Relaxed structures from a DFT study of Er on As's site in As2Se3 (P21/c)

They can include metastable forms and reference structures, such as a clean host or a free molecule. Learned potentials proposed many of the starting structures, and made any amorphous part.

A periodic cell (As23ErSe36), relaxed in r2SCAN+rVV10 with forces of up to 0.15 eV/Å left:
60
Lattice="0 9.9959 0 0.1042 0 12.0943 12.9675 0 0.0064" pbc="T T T"
As 3.74 6.777 0.126
As 8.11 6.756 0.141
As 12.387 6.777 0.062
Se 12.966 8.828 1.148
Se 4.428 8.83 1.158
Se 8.774 8.812 1.165
Se 2.039 2.019 1.498
Se 6.25 2.017 1.486
Se 10.63 1.983 1.471
Se 10.906 5.9 1.798
Se 2.203 5.971 1.826
Se 6.586 5.94 1.862
As 10.34 8.012 2.827
As 1.596 8.109 2.806
As 5.978 8.065 2.845
As 4.859 3.048 3.206
As 0.434 2.821 3.257
As 9.308 3.02 3.251
Se 12.983 0.668 4.216
Se 4.277 0.945 4.229
Se 8.764 0.858 4.335
Se 0.248 7.035 4.544
Se 8.877 7.001 4.531
Se 4.569 7.039 4.558
Se 10.88 3.748 4.848
Se 6.503 3.794 4.847
Se 1.989 3.773 4.869
As 2.748 1.794 5.949
As 7.082 1.752 5.918
As 10.239 8.185 6.137
As 1.628 8.312 6.101
Er 11.118 1.356 6.166
As 5.972 8.236 6.171
Se 6.636 6.181 7.219
Se 11.041 6.193 7.185
Se 2.222 6.264 7.202
Se 8.601 2.875 7.501
Se 4.17 3.063 7.492
Se 12.802 3.057 7.613
Se 0.069 9.26 7.798
Se 4.475 9.109 7.883
Se 8.772 9.054 7.879
As 8.191 6.926 8.908
As 3.828 6.992 8.859
As 12.515 7.12 8.864
As 2.756 2.073 9.228
As 7.105 1.919 9.265
As 11.503 2.037 9.31
Se 6.558 4.068 10.225
Se 10.758 4.096 10.313
Se 2.283 4.168 10.319
Se 2.476 8.026 10.603
Se 6.797 7.951 10.614
Se 11.067 8.053 10.584
Se 4.351 1.205 10.856
Se 0.11 1.248 10.957
Se 8.622 1.153 10.958
As 4.989 3.236 11.94
As 9.27 3.209 12.019
As 0.764 3.282 12.029

A periodic cell (As23ErSe36, charge +2), relaxed in r2SCAN+rVV10 with forces of up to 0.15 eV/Å left:
60
Lattice="0 9.9959 0 0.1042 0 12.0943 12.9675 0 0.0064" pbc="T T T"
As 3.804 6.806 0.095
As 8.088 6.778 0.113
As 12.388 6.84 0.079
Se 4.432 8.827 1.196
Se 8.716 8.812 1.188
Se 0.053 8.861 1.213
Se 6.344 2.029 1.475
Se 10.529 2.031 1.453
Se 2.104 2.074 1.519
Se 6.559 5.905 1.812
Se 10.888 5.894 1.759
Se 2.248 5.956 1.798
As 1.652 8.049 2.832
As 10.283 7.966 2.809
As 5.979 8 2.867
As 0.839 3.351 3.097
As 9.159 2.908 3.202
As 4.95 3.075 3.203
Se 12.407 1.502 4.133
Se 4.385 0.939 4.198
Se 8.688 0.786 4.356
Se 8.881 6.834 4.49
Se 0.249 7.009 4.54
Se 4.559 6.967 4.57
Se 11.029 3.322 4.793
Se 6.518 3.814 4.904
Se 2.265 3.869 4.919
As 7.025 1.728 5.94
As 2.849 1.767 5.908
As 10.244 8.041 6.055
As 5.951 8.203 6.15
As 1.618 8.26 6.113
Er 10.838 1.096 6.667
Se 10.957 6.096 7.209
Se 6.683 6.192 7.246
Se 2.177 6.26 7.267
Se 8.6 2.85 7.517
Se 4.223 2.989 7.514
Se 12.76 2.907 7.608
Se 8.771 9.094 7.751
Se 12.977 9.198 7.807
Se 4.457 9.1 7.85
As 3.837 7.002 8.872
As 8.21 6.999 8.928
As 12.452 7.063 8.874
As 2.815 1.99 9.244
As 7.075 1.876 9.288
As 11.519 2.031 9.407
Se 6.55 4.065 10.174
Se 2.281 4.111 10.26
Se 10.785 4.102 10.339
Se 2.495 8.04 10.612
Se 6.779 8.01 10.599
Se 11.059 8.077 10.601
Se 4.415 1.203 10.906
Se 0.11 1.205 11.029
Se 8.617 1.164 10.966
As 5.06 3.269 11.947
As 0.774 3.291 11.98
As 9.182 3.263 11.98

A periodic cell (As23ErSe36, charge -2), relaxed in r2SCAN+rVV10:
60
Lattice="0 9.9959 0 0.1042 0 12.0943 12.9675 0 0.0064" pbc="T T T"
As 7.923 6.704 0.092
As 12.336 6.764 0.058
As 3.73 6.782 0.155
Se 8.635 8.747 1.153
Se 4.326 8.819 1.248
Se 12.935 8.79 1.185
Se 2.022 1.952 1.542
Se 6.325 2.009 1.506
Se 10.621 1.98 1.452
Se 10.847 5.845 1.758
Se 2.171 5.911 1.824
Se 6.399 5.835 1.919
As 10.212 7.946 2.78
As 1.569 8.032 2.829
As 5.891 7.968 2.901
As 4.949 3.06 3.225
As 9.304 3.134 3.192
As 0.439 2.761 3.312
Se 8.755 0.969 4.233
Se 12.91 0.64 4.28
Se 4.439 0.919 4.339
Se 8.779 7.013 4.511
Se 0.245 6.939 4.565
Se 4.515 7.028 4.673
Se 6.561 3.86 4.831
Se 2.058 3.706 4.872
Se 10.832 3.761 4.86
As 7.179 1.789 5.921
As 2.823 1.738 5.97
As 10.273 8.211 6.015
As 1.626 8.22 6.121
Er 10.971 1.315 6.219
As 5.952 8.303 6.208
Se 10.86 6.198 7.211
Se 2.231 6.198 7.257
Se 6.618 6.218 7.332
Se 4.193 3.05 7.533
Se 8.652 3.07 7.459
Se 9.036 9.543 7.491
Se 12.843 2.956 7.561
Se 12.999 9.163 7.779
Se 4.429 9.098 7.914
As 12.399 7.047 8.845
As 3.835 6.96 8.908
As 8.164 6.8 8.998
As 7.176 2.092 9.224
As 2.816 2.033 9.281
As 11.545 2.026 9.28
Se 10.866 4.093 10.304
Se 6.621 4.192 10.291
Se 2.265 4.113 10.365
Se 6.725 7.934 10.6
Se 2.443 8 10.628
Se 10.997 8.007 10.592
Se 0.118 1.16 10.935
Se 4.422 1.175 10.878
Se 8.671 1.188 10.873
As 5.059 3.202 11.986
As 9.328 3.216 11.981
As 0.749 3.176 12.056

A periodic cell (As23ErSe36, charge -1, atomic moments summing to 0.6 μB), relaxed in r2SCAN+rVV10:
60
Lattice="0 9.9959 0 0.1042 0 12.0943 12.9675 0 0.0064" pbc="T T T"
As 3.725 6.8 0.128
As 8.019 6.756 0.122
As 12.37 6.761 0.061
Se 4.353 8.843 1.205
Se 8.715 8.793 1.168
Se 12.955 8.801 1.165
Se 2.013 1.979 1.541
Se 6.281 2.008 1.507
Se 10.623 1.973 1.47
Se 2.196 5.936 1.818
Se 10.873 5.862 1.77
Se 6.485 5.925 1.86
As 10.281 7.964 2.806
As 1.582 8.059 2.818
As 5.931 8.049 2.859
As 4.897 3.055 3.229
As 9.307 3.09 3.225
As 0.416 2.79 3.301
Se 12.923 0.661 4.275
Se 4.334 0.946 4.267
Se 8.748 0.929 4.278
Se 0.259 6.958 4.547
Se 8.832 7.001 4.508
Se 4.56 7.043 4.606
Se 10.838 3.738 4.882
Se 2.018 3.752 4.87
Se 6.517 3.844 4.852
As 7.148 1.797 5.926
As 2.769 1.782 5.958
As 10.297 8.187 6.047
As 1.629 8.242 6.107
Er 10.992 1.295 6.239
As 5.987 8.269 6.192
Se 2.244 6.215 7.23
Se 10.936 6.173 7.205
Se 6.655 6.216 7.28
Se 8.62 3.019 7.487
Se 4.182 3.054 7.517
Se 12.826 2.975 7.579
Se 9.012 9.407 7.597
Se 13.029 9.175 7.791
Se 4.453 9.104 7.885
As 3.831 6.99 8.885
As 12.454 7.051 8.851
As 8.187 6.885 8.961
As 7.157 1.997 9.237
As 11.533 2.027 9.295
As 2.786 2.051 9.256
Se 6.577 4.1 10.275
Se 10.835 4.093 10.311
Se 2.258 4.126 10.355
Se 2.447 8.03 10.602
Se 6.762 7.959 10.607
Se 11.054 8.026 10.588
Se 0.118 1.194 10.949
Se 4.389 1.194 10.871
Se 8.668 1.166 10.902
As 5.02 3.216 11.971
As 9.319 3.203 11.999
As 0.741 3.218 12.059

A periodic cell (As23ErSe36, charge +1, atomic moments summing to 0.7 μB), relaxed in r2SCAN+rVV10 with forces of up to 0.14 eV/Å left:
60
Lattice="0 9.9959 0 0.1042 0 12.0943 12.9675 0 0.0064" pbc="T T T"
As 3.703 6.812 0.127
As 8.067 6.781 0.142
As 12.362 6.82 0.068
Se 8.718 8.82 1.199
Se 4.38 8.855 1.181
Se 12.909 8.856 1.197
Se 10.688 2.034 1.431
Se 6.286 2.046 1.485
Se 1.998 2.071 1.465
Se 6.53 5.94 1.845
Se 10.877 5.887 1.778
Se 2.159 5.968 1.807
As 10.295 7.983 2.827
As 1.575 8.094 2.811
As 5.929 8.053 2.854
As 9.36 2.994 3.242
As 4.883 3.05 3.214
As 0.422 2.748 3.346
Se 0.037 0.589 4.248
Se 4.304 0.93 4.209
Se 8.832 0.829 4.315
Se 8.853 6.946 4.538
Se 0.232 7.01 4.55
Se 4.522 7.009 4.564
Se 11.006 3.688 4.794
Se 6.541 3.774 4.847
Se 1.995 3.75 4.889
As 7.126 1.713 5.886
As 2.776 1.754 5.94
As 10.216 8.141 6.128
As 1.624 8.274 6.103
Er 11.135 1.258 6.24
As 5.928 8.225 6.158
Se 6.582 6.19 7.247
Se 11.017 6.174 7.206
Se 2.197 6.25 7.244
Se 8.662 2.855 7.439
Se 4.191 3.038 7.481
Se 12.856 3.012 7.589
Se 13.026 9.243 7.806
Se 4.434 9.122 7.867
Se 8.749 9.058 7.851
As 3.801 7.024 8.886
As 8.152 6.952 8.918
As 12.488 7.113 8.882
As 2.779 2.094 9.242
As 7.156 1.94 9.272
As 11.517 2.045 9.292
Se 6.628 4.101 10.225
Se 10.785 4.123 10.264
Se 2.306 4.193 10.318
Se 6.766 7.994 10.622
Se 2.437 8.074 10.617
Se 11.043 8.081 10.586
Se 4.428 1.255 10.843
Se 8.687 1.177 10.943
Se 0.094 1.282 10.978
As 5.051 3.294 11.944
As 9.301 3.26 11.981
As 0.736 3.353 12.003

A periodic cell (As23ErSe36), relaxed in r2SCAN+rVV10 with forces of up to 0.16 eV/Å left:
60
Lattice="0 9.9959 0 0.1042 0 12.0943 12.9675 0 0.0064" pbc="T T T"
As 3.726 6.759 0.171
As 8.074 6.79 0.178
As 12.406 6.784 0.189
Se 4.347 8.822 1.216
Se 8.718 8.843 1.22
Se 0.081 8.851 1.21
Se 1.996 2.091 1.431
Se 10.646 2.042 1.453
Se 6.297 2.058 1.451
Se 2.174 5.913 1.861
Se 6.544 5.946 1.879
Se 10.876 5.942 1.888
As 1.607 8.03 2.886
As 5.935 8.057 2.874
As 10.307 8.075 2.871
As 9.197 3.043 3.141
As 0.634 3.077 3.149
As 4.919 3.07 3.222
Se 0.049 0.926 4.085
Se 8.582 0.917 4.133
Se 4.359 0.946 4.21
Se 0.209 6.98 4.605
Se 4.584 7.018 4.632
Se 8.912 7.043 4.6
Se 2.236 3.848 4.81
Se 10.741 3.759 4.848
Se 6.511 3.838 4.904
As 11.478 1.698 5.821
As 2.775 1.8 5.897
As 7.152 1.755 5.894
As 1.575 8.228 6.202
As 10.406 8.172 6.157
As 5.957 8.277 6.216
Se 10.897 6.122 7.285
Se 2.211 6.186 7.266
Se 6.761 6.277 7.275
Se 12.786 2.782 7.459
Se 4.171 2.998 7.522
Se 8.624 2.961 7.563
Se 4.421 9.059 7.927
Se 8.906 9.209 7.864
Se 13.034 9.033 8.007
As 3.824 6.934 8.917
As 12.459 6.881 8.974
As 8.275 7.093 8.975
Er 10.976 1.415 9.074
As 2.763 1.954 9.237
As 7.081 2.021 9.234
Se 10.866 4.007 10.201
Se 2.134 4.057 10.199
Se 6.549 4.134 10.232
Se 2.459 7.981 10.641
Se 6.781 8.026 10.658
Se 11.066 7.973 10.661
Se 13.018 1.049 10.885
Se 4.394 1.214 10.893
Se 8.694 1.215 10.908
As 0.55 3.131 11.842
As 4.997 3.271 11.946
As 9.393 3.332 11.929

A periodic cell (As23ErSe36, charge +2), relaxed in r2SCAN+rVV10 with forces of up to 0.12 eV/Å left:
60
Lattice="0 9.9959 0 0.1042 0 12.0943 12.9675 0 0.0064" pbc="T T T"
As 0.837 3.598 0.033
As 3.781 6.861 0.109
As 12.446 6.949 0.088
As 8.1 6.746 0.161
Se 0.039 9.018 1.112
Se 8.724 8.797 1.217
Se 4.467 8.872 1.204
Se 6.311 2.051 1.52
Se 2.094 2.151 1.475
Se 10.509 2.024 1.589
Se 6.552 5.889 1.841
Se 11 5.979 1.78
Se 2.181 6.066 1.789
As 10.334 8.037 2.841
As 1.631 8.211 2.774
As 5.985 8 2.869
As 0.613 3.083 3.224
As 9.052 3.045 3.266
As 4.924 3.096 3.281
Se 0.076 0.899 4.07
Se 8.482 0.869 4.167
Se 4.301 0.972 4.248
Se 8.98 6.889 4.535
Se 0.284 7.102 4.505
Se 4.543 6.995 4.573
Se 10.711 3.72 4.886
Se 2.159 3.883 4.885
Se 6.485 3.794 4.998
As 11.427 1.628 5.767
As 7.071 1.659 5.942
As 2.734 1.815 5.941
As 10.432 8.017 6.101
As 5.975 8.206 6.142
As 1.624 8.324 6.139
Se 2.181 6.29 7.243
Se 11.035 6.023 7.272
Se 6.684 6.195 7.253
Se 12.675 2.575 7.522
Se 8.645 2.779 7.604
Se 4.153 3.004 7.565
Se 8.825 9.042 7.742
Se 4.488 9.108 7.849
Se 0.075 9.103 7.993
Er 10.798 0.97 8.826
As 12.54 6.929 8.928
As 3.841 7.032 8.872
As 8.233 6.965 8.927
As 7.026 1.922 9.257
As 2.801 2.017 9.327
Se 6.62 4.08 10.225
Se 2.295 4.197 10.245
Se 11.03 3.561 10.347
Se 11.052 8.086 10.536
Se 6.808 7.949 10.617
Se 2.512 8.11 10.603
Se 8.618 1.03 10.915
Se 4.418 1.242 10.956
Se 12.495 1.854 11.056
As 9.241 3.1 12.046
As 5.076 3.309 11.982

A periodic cell (As23ErSe36, charge -2), relaxed in r2SCAN+rVV10:
60
Lattice="0 9.9959 0 0.1042 0 12.0943 12.9675 0 0.0064" pbc="T T T"
As 3.752 6.74 0.185
As 7.962 6.713 0.157
As 12.325 6.764 0.153
Se 0.08 8.807 1.186
Se 8.634 8.782 1.191
Se 4.336 8.787 1.269
Se 1.987 1.968 1.387
Se 10.651 2.007 1.449
Se 6.377 2.001 1.451
Se 2.183 5.875 1.857
Se 10.839 5.927 1.888
Se 6.443 5.83 1.962
As 1.604 7.989 2.874
As 5.91 7.962 2.933
As 10.226 8.064 2.854
As 0.695 3.003 3.119
As 9.211 3.061 3.12
As 5.021 3.025 3.22
Se 0.035 0.905 4.114
Se 8.69 0.933 4.178
Se 4.549 0.872 4.365
Se 0.219 6.948 4.603
Se 8.862 7.149 4.649
Se 4.538 7.028 4.71
Se 2.322 3.761 4.766
Se 6.599 3.849 4.837
Se 10.786 3.858 4.765
As 11.489 1.818 5.809
As 2.866 1.733 5.906
As 7.254 1.745 5.928
As 1.591 8.199 6.196
As 5.953 8.316 6.249
As 10.4 8.364 6.16
Se 10.834 6.223 7.248
Se 2.227 6.163 7.272
Se 12.841 2.879 7.423
Se 6.646 6.217 7.355
Se 4.196 2.99 7.537
Se 8.655 3.136 7.538
Se 9.057 9.513 7.733
Se 0.095 9.042 7.982
Se 4.411 9.05 7.956
Er 10.924 1.5 8.878
As 3.842 6.894 8.934
As 12.382 6.892 8.941
As 8.179 6.773 9.034
As 7.133 2.181 9.213
As 2.794 1.941 9.252
Se 2.137 4.017 10.243
Se 10.954 4.016 10.221
Se 6.61 4.244 10.319
Se 6.738 7.904 10.649
Se 10.989 7.956 10.646
Se 2.455 7.931 10.66
Se 12.917 1.004 10.786
Se 8.741 1.237 10.826
Se 4.43 1.169 10.87
As 0.498 3.036 11.819
As 9.452 3.318 11.907
As 5.048 3.195 11.996

A periodic cell (As23ErSe36, charge +1, atomic moments summing to 0.7 μB), relaxed in r2SCAN+rVV10 with forces of up to 0.12 eV/Å left:
60
Lattice="0 9.9959 0 0.1042 0 12.0943 12.9675 0 0.0064" pbc="T T T"
As 3.718 6.813 0.142
As 12.421 6.881 0.149
As 8.064 6.776 0.174
Se 8.691 8.83 1.226
Se 4.369 8.851 1.216
Se 0.045 8.956 1.169
Se 2.072 2.117 1.454
Se 6.323 2.075 1.482
Se 10.623 2.058 1.504
Se 2.135 5.995 1.821
Se 10.933 5.961 1.839
Se 6.52 5.923 1.859
As 1.613 8.122 2.837
As 5.931 8.034 2.871
As 10.296 8.057 2.853
As 0.661 3.091 3.183
As 9.171 3.054 3.192
As 4.947 3.094 3.253
Se 0.086 0.921 4.063
Se 8.568 0.904 4.138
Se 4.362 0.964 4.228
Se 4.543 7.005 4.605
Se 8.932 6.955 4.567
Se 0.231 7.053 4.56
Se 10.766 3.739 4.869
Se 2.223 3.877 4.853
Se 6.53 3.821 4.952
As 11.483 1.655 5.787
As 7.146 1.71 5.908
As 2.771 1.809 5.907
As 10.394 8.088 6.131
As 5.95 8.242 6.175
As 1.577 8.289 6.177
Se 10.945 6.072 7.291
Se 6.698 6.24 7.274
Se 2.179 6.256 7.267
Se 12.758 2.64 7.506
Se 4.168 2.993 7.547
Se 8.673 2.863 7.585
Se 8.842 9.123 7.807
Se 4.441 9.091 7.886
Se 13.017 9.073 8.015
Er 10.872 1.148 8.928
As 3.813 6.997 8.909
As 12.474 6.911 8.963
As 8.228 7.034 8.963
As 7.073 1.975 9.24
As 2.797 1.96 9.275
Se 10.983 3.741 10.216
Se 2.177 4.091 10.211
Se 6.591 4.109 10.222
Se 6.771 8.001 10.647
Se 2.458 8.064 10.627
Se 11.041 8.051 10.605
Se 8.66 1.135 10.917
Se 4.425 1.243 10.928
Se 12.77 1.326 11.014
As 9.392 3.234 11.94
As 0.709 3.312 11.979
As 5.047 3.308 11.966

A periodic cell (As23ErSe36), relaxed in r2SCAN+rVV10 with forces of up to 0.14 eV/Å left:
60
Lattice="0 9.9959 0 0.1042 0 12.0943 12.9675 0 0.0064" pbc="T T T"
As 3.771 6.741 0.154
As 8.15 6.771 0.163
As 12.462 6.784 0.157
Se 4.426 8.796 1.194
Se 8.788 8.835 1.197
Se 0.152 8.852 1.175
Se 1.887 2.079 1.432
Se 6.221 2.027 1.477
Se 10.557 2.029 1.465
Se 2.217 5.925 1.85
Se 6.615 5.93 1.861
Se 10.958 5.954 1.879
As 1.665 8.046 2.872
As 6.009 8.04 2.861
As 10.379 8.083 2.855
As 4.829 3.039 3.243
As 9.115 3.029 3.161
As 0.54 3.072 3.16
Se 8.493 0.906 4.147
Se 12.93 0.923 4.112
Se 4.281 0.917 4.241
Se 0.247 7.008 4.583
Se 4.635 7.022 4.615
Se 8.983 7.063 4.587
Se 2.163 3.835 4.807
Se 6.422 3.826 4.915
Se 10.643 3.774 4.871
As 11.394 1.712 5.835
As 7.065 1.747 5.912
As 2.692 1.792 5.909
As 10.474 8.197 6.145
As 1.624 8.247 6.182
As 6.012 8.283 6.193
Se 2.274 6.203 7.241
Se 6.845 6.287 7.244
Se 10.971 6.146 7.264
Se 12.715 2.791 7.471
Se 4.083 2.981 7.542
Se 8.529 2.967 7.581
Se 8.956 9.233 7.843
Se 4.483 9.068 7.908
Se 0.129 9.051 7.979
As 3.879 6.945 8.898
As 8.364 7.102 8.947
As 12.525 6.904 8.959
Er 10.865 1.454 9.072
As 6.969 2.02 9.245
As 2.67 1.942 9.251
Se 2.027 4.034 10.225
Se 10.744 4.02 10.201
Se 6.45 4.126 10.26
Se 2.506 7.974 10.626
Se 6.858 8.001 10.637
Se 11.111 7.979 10.637
Se 12.888 1.028 10.889
Se 4.298 1.192 10.908
Se 8.572 1.192 10.923
As 0.426 3.117 11.853
As 9.295 3.302 11.936
As 4.915 3.24 11.975

A periodic cell (As47ErSe72), relaxed in r2SCAN+rVV10:
120
Lattice="0.1042 9.9959 12.0943 -0.1042 9.9959 -12.0943 -12.9675 9.9959 -0.0064" pbc="T T T"
Se -2.499 12.01 -10.672
Se -6.515 15.899 -10.253
As -11.432 18.013 -9.284
As -3.918 13.01 -8.951
Se -4.518 10.875 -7.983
Se -0.115 10.865 -8.008
Se -12.835 16.998 -7.539
Se -8.515 17 -7.516
Se -2.34 13.745 -7.276
Se -6.607 13.77 -7.231
As -1.631 11.696 -6.263
As -5.962 11.693 -6.224
As -10.331 21.754 -6.213
As -2.684 8.211 -5.99
As -7.107 18.226 -5.922
As -11.471 18.254 -5.946
Se -2.153 6.172 -4.865
Se -10.854 16.213 -4.866
Se -6.472 16.179 -4.855
Se -2.189 16.148 -4.849
Se -0.342 12.83 -4.644
Se -4.492 12.905 -4.585
Se -8.92 12.981 -4.612
Se -8.954 22.959 -4.594
Se -4.173 9.188 -4.254
Se -8.629 19.076 -4.207
Se -4.305 19.079 -4.196
Se -12.977 19.085 -4.145
As -0.582 6.943 -3.185
As -4.813 7.068 -3.175
As -0.605 16.921 -3.188
As -9.24 16.966 -3.21
As -4.887 16.962 -3.194
Er -2.127 11.468 -3.024
As -10.313 11.971 -2.884
As -6.027 11.973 -2.881
As -10.378 21.926 -2.874
As -6.029 21.973 -2.875
Se -2.281 4.085 -1.877
Se -2.29 14.012 -1.891
Se -10.902 14.086 -1.894
Se -6.571 14.089 -1.88
Se -11.005 24.02 -1.88
Se -6.278 8.009 -1.47
Se -1.991 7.962 -1.457
Se -10.619 17.971 -1.462
Se -6.305 17.959 -1.463
Se -1.982 17.976 -1.469
Se -0.099 1.197 -1.216
Se -0.102 11.025 -1.231
Se -8.711 11.188 -1.232
Se -4.423 11.173 -1.212
Se -8.762 21.174 -1.217
Se -4.446 21.184 -1.215
As -3.805 3.239 -0.16
As -12.418 13.241 -0.17
As -8.099 13.235 -0.153
As -3.728 13.287 -0.165
As -12.562 23.083 -0.221
As -8.155 23.233 -0.166
As -4.891 6.752 0.131
As -9.224 16.728 0.129
As -4.895 16.727 0.121
As -0.59 16.705 0.098
As -9.231 26.716 0.116
As -0.563 6.754 0.157
Se -12.905 28.76 1.139
Se -8.595 8.78 1.172
Se -4.253 8.797 1.198
Se -12.891 18.798 1.209
Se -8.603 18.778 1.196
Se -4.259 18.786 1.167
Se -10.997 12.008 1.396
Se -6.713 11.994 1.441
Se -2.369 11.985 1.443
Se -11.03 22.019 1.439
Se -6.743 22.008 1.434
Se -10.75 15.872 1.837
Se -2.088 15.882 1.842
Se -10.744 25.879 1.839
Se -2.09 5.897 1.856
Se -6.403 15.893 1.855
As -7.012 8.016 2.842
As -7.004 18.009 2.843
As -2.66 18.016 2.81
As -2.677 8.012 2.865
As -11.349 17.974 2.874
As -12.388 13.009 3.15
As -8.095 13.021 3.176
As -3.791 12.987 3.159
As -12.427 23.005 3.153
As -8.112 23.009 3.193
Se -8.684 10.904 4.167
Se -4.398 10.882 4.173
Se -0.054 10.897 4.185
Se -8.689 20.89 4.194
Se -4.088 6.99 4.579
Se -12.755 16.958 4.592
Se -8.381 17.001 4.6
Se -4.051 17.019 4.571
Se -10.798 13.803 4.785
Se -6.514 13.796 4.845
Se -2.232 13.778 4.837
Se -10.86 23.782 4.841
As -5.901 11.741 5.902
As -1.583 11.729 5.893
As -10.225 21.735 5.898
As -2.689 8.212 6.184
As -11.359 18.201 6.178
As -7.018 18.279 6.17
Se -10.708 16.151 7.234
Se -6.25 16.268 7.235
Se -4.502 12.974 7.495
Se -0.184 12.963 7.49
Se -12.864 19.038 7.904
Se -8.537 19.069 7.899
As -9.122 16.937 8.881
As -1.587 11.963 9.222
Se -6.518 14.091 10.214
Se -10.521 17.947 10.609

A periodic cell (As47ErSe72), relaxed in r2SCAN+rVV10:
120
Lattice="0.1042 9.9959 12.0943 -0.1042 9.9959 -12.0943 -12.9675 9.9959 -0.0064" pbc="T T T"
Se -2.525 12.004 -10.669
Se -6.493 15.902 -10.27
As -11.421 18.009 -9.287
As -3.948 13.006 -8.957
Se -4.545 10.88 -7.968
Se -0.159 10.878 -8.002
Se -12.821 16.99 -7.549
Se -8.494 16.989 -7.536
Se -2.387 13.758 -7.273
Se -6.624 13.787 -7.234
As -1.664 11.715 -6.259
As -5.988 11.713 -6.216
As -10.382 21.76 -6.198
As -2.649 8.209 -5.994
As -11.446 18.244 -5.956
As -7.087 18.214 -5.934
Se -2.118 6.17 -4.868
Se -2.149 16.135 -4.871
Se -10.819 16.205 -4.879
Se -6.445 16.168 -4.868
Se -0.357 12.83 -4.638
Se -4.53 12.938 -4.553
Se -8.924 12.98 -4.604
Se -9 22.953 -4.57
Se -4.148 9.197 -4.271
Se -12.941 19.08 -4.158
Se -8.607 19.068 -4.224
Se -4.282 19.068 -4.214
As -0.546 6.942 -3.185
As -4.776 7.08 -3.174
As -0.584 16.919 -3.2
As -9.216 16.965 -3.216
As -4.866 16.957 -3.202
Er -2.168 11.491 -3.027
As -10.321 11.965 -2.883
As -6.053 11.99 -2.869
As -10.423 21.922 -2.857
As -6.066 21.973 -2.873
Se -2.307 4.081 -1.873
Se -2.324 14.014 -1.872
Se -10.918 14.075 -1.884
Se -11.054 24.01 -1.861
Se -6.598 14.087 -1.844
Se -6.249 8.008 -1.478
Se -1.964 7.958 -1.472
Se -10.589 17.979 -1.475
Se -6.281 17.962 -1.481
Se -1.961 17.982 -1.491
Se -0.134 1.184 -1.212
Se -0.173 11.006 -1.222
Se -8.736 11.174 -1.222
Se -4.451 11.162 -1.197
Se -8.811 21.165 -1.197
Se -4.486 21.179 -1.215
As -3.832 3.233 -0.164
As -12.445 13.23 -0.175
As -12.617 23.066 -0.213
As -8.184 23.223 -0.154
As -8.125 13.217 -0.129
As -3.756 13.268 -0.146
As -4.859 6.757 0.131
As -9.186 16.741 0.119
As -4.866 16.738 0.111
As -0.572 16.712 0.086
As -9.212 26.715 0.115
As -0.522 6.777 0.154
Se -12.88 28.765 1.125
Se -8.57 8.784 1.158
Se -4.213 8.806 1.188
Se -12.827 18.823 1.194
Se -8.554 18.789 1.185
Se -4.231 18.798 1.155
Se -11.039 11.997 1.409
Se -6.755 22.002 1.439
Se -6.734 11.987 1.465
Se -2.393 11.976 1.475
Se -11.072 22.015 1.456
Se -2.044 5.915 1.848
Se -10.706 15.883 1.829
Se -6.371 15.896 1.842
Se -2.072 15.893 1.827
Se -10.735 25.88 1.827
As -6.998 8.015 2.833
As -6.969 18.008 2.84
As -2.638 18.023 2.803
As -2.648 8.021 2.862
As -11.308 17.981 2.873
As -12.419 13.013 3.146
As -8.144 13.01 3.196
As -3.812 12.99 3.178
As -12.451 23.01 3.165
As -8.115 23.012 3.19
Se -8.725 10.895 4.197
Se -4.423 10.891 4.199
Se -0.076 10.907 4.2
Se -8.69 20.897 4.196
Se -4.062 6.994 4.562
Se -12.722 16.96 4.575
Se -8.348 16.989 4.582
Se -4.021 17.022 4.56
Se -10.827 13.807 4.786
Se -10.873 23.786 4.846
Se -6.57 13.807 4.863
Se -2.265 13.789 4.861
As -1.598 11.739 5.905
As -5.938 11.752 5.911
As -10.228 21.737 5.894
As -2.66 8.204 6.176
As -11.321 18.186 6.173
As -6.988 18.262 6.162
Se -10.666 16.129 7.217
Se -6.188 16.258 7.219
Se -4.539 12.982 7.51
Se -0.193 12.971 7.502
Se -12.833 19.029 7.885
Se -8.506 19.047 7.889
As -9.097 16.92 8.877
As -1.603 11.966 9.216
Se -6.559 14.086 10.226
Se -10.493 17.942 10.594
